Simulation summary

51R-silicon carbide, +0.5% isotropic strain within the (0001) plane; MACE-MPA-0 (machine-learned potential); volume: 10.7 Å³ per atom; vs measured: unstrained SiC (51-layer polytype, R3m): volume 10.34 Å³/atom (diffraction)
YSi2NbO8 (I-4), -2.4% biaxial strain in the (001) plane; SevenNet-l3i5 (machine-learned potential); volume: 10.0 Å³ per atom
zinc-blende ZnSe (F-43m), +1% isotropic strain within the (111) plane; Stillinger-Weber (force field); volume: 23.0 Å³ per atom; vs measured: unstrained ZnSe (F-43m): volume 22.55 Å³/atom (diffraction)
ordered MoS0.25Se1.75 (Cm), +0.8% isotropic strain within the (100) plane; PET-MAD-S 1.6+D3(BJ) (machine-learned potential); volume: 20.6 Å³ per atom
Bi6GaIn5 (P-4m2); PET-OMAD-S (machine-learned potential); volume: 28.4 Å³ per atom
SrAl2Si2 (P-3m1), at 6 GPa; PBE+D3; volume: 20.4 Å³ per atom
ullmannite (nickel antimony sulfide), +2.4% isotropic strain within the (001) plane; PBEsol; volume: 17.3 Å³ per atom; vs measured: unstrained NiSbS (P213): volume 17.41 Å³/atom (diffraction)
AgNb (P4/mmm); r2SCAN; volume: 17.3 Å³ per atom
gamma-ZrH (P42/mmc); PBEsol; volume: 12.7 Å³ per atom; vs measured: volume 13.01 Å³/atom (diffraction)
ordered SnS0.5Se0.25Te0.25 (Pm); rev-vdW-DF2; volume: 27.6 Å³ per atom
Hf2NbO8W (Pm); MACE-MPA-0 (machine-learned potential); volume: 12.7 Å³ per atom
As2Ga3P (P3m1), +1% isotropic strain within the (0001) plane; GFN1-xTB (tight binding); volume: 23.8 Å³ per atom
ordered In0.5Al0.5As0.5Sb0.5 (Pmm2), +3.6% axial strain in the [001] direction; vdW-DF-cx; volume: 29.5 Å³ per atom
AlCu (P-6m2), -0.75% axial strain in the [0001] direction; PET-OMAD-S (machine-learned potential); volume: 13.2 Å³ per atom; vs measured: unstrained AlCu (C2/m): volume 14.03 Å³/atom (diffraction)
O6SiSnW (R3), +1% axial strain in the [0001] direction; PBE; volume: 13.4 Å³ per atom
lithium hydroxide (R3m), -1.5% axial strain in the [0001] direction; PBE; volume: 7.8 Å³ per atom; vs measured: unstrained LiOH (P4/nmm): volume 9.08 Å³/atom (diffraction)
Co2Ni2Pd (R-3m); PBEsol; volume: 11.4 Å³ per atom
MgCoGeO4 (Imma), -0.5% biaxial strain in the (010) plane; PBEsol; volume: 10.2 Å³ per atom
B4NPSb2 (R3m), 1 GPa; MACE-MPA-0 (machine-learned potential); volume: 13.7 Å³ per atom
hafnium silicon selenide (P4/nmm); PET-MAD-S 1.6+D3(BJ) (machine-learned potential); volume: 18.0 Å³ per atom; vs measured: volume 18.27 Å³/atom (diffraction)
GeHfO8Zr2 (P-4m2); MACE-MPA-0+D3(BJ) (machine-learned potential); volume: 11.1 Å³ per atom
ordered Mg0.5Zn0.5O (Cm); MACE-MPA-0 (machine-learned potential); volume: 12.3 Å³ per atom
B2 TiPt (Pm-3m); SevenNet-l3i5 (machine-learned potential); volume: 16.1 Å³ per atom; vs measured: volume 16.26 Å³/atom (diffraction)
Cd3Mg4O7 (Imm2); PET-OMat-S (machine-learned potential); volume: 14.1 Å³ per atom